Simulation summary

Within PBE+D3(BJ), 1T-TiSe2 (at 1.5 GPa) is found to have a volume change of -3.092 %. Within PBE, SnSiGe2 [P3m1] (+3.6% uniaxial strain along [1-100]) is found to have a cell volume per atom of 26.4 Å3/atom. A sheet of MoSSe was studied in r2SCAN+rVV10 (remark: doubtful), where its ionization potential (IP) equals 6.22 eV. Within r2SCAN, HfNb2N3 [P2/m, monoclinic] is found to have a formation energy per atom of -1.45 eV/atom. Within PET-OMat-S (machine-learned potential), CrCoO3 [R3c] (remark: not the ground state) is found to have a Hill shear modulus of 116.3 GPa, a Young's modulus (Voigt–Reuss–Hill average) of 290.7 GPa, a Hill-averaged Poisson ratio of 0.249, an aggregate compressional wave velocity V_P of 7.890 km/s, a polycrystalline transverse sound velocity of 4.559 km/s and an elastic-constant Debye temperature T_D of 713.2 K. Within PBEsol, ordered W0.75Mo0.25Ge0.25Si1.75 [Amm2, orthorhombic] (under biaxial strain of +3% in the (010) plane) is found to have a DOS near E_F (about ±0.4 eV) of 0.192 states/eV per atom. Sn3C2Ge [P3m1] was studied in PBEsol, where its density ρ equals 6.411 g/cc, its mean nearest-neighbor separation equals 2.325 Å, its lattice constant a equals 3.551 Å, its c-axis lattice parameter equals 21.48 Å and its Sn-site bond distance averaged over the first neighbor shell equals 2.337 Å. Within MACE-MPA-0 (machine-learned potential), ZrS2 [I-42d, tetragonal] is found to have a bulk modulus B of 13 GPa. In the lab, ZrS2 (P-3m1) shows a bulk modulus of 32.7 GPa (powder, synchrotron XRD without pressure medium). Within LDA, ordered Si0.5Ge0.5 [R-3m, rhombohedral] (+1.5% strain along [0001], no Poisson relaxation) (remark: doubtful: the gap is so narrow that the bands may be inverted) is found to have a m_e* of 0.18 m_e. Within PBE0, InGaAlP3 [P3m1, trigonal] is found to have a computed energy band gap of 2.71 eV. Within vdW-DF-C09, CuSn5O6 [P4mm] is found to have a formation energy per atom of -1.35 eV/atom. Ca3ZnO4 [P-6m2] was studied in r2SCAN, where its computed E_g (direct) equals 2.789 eV.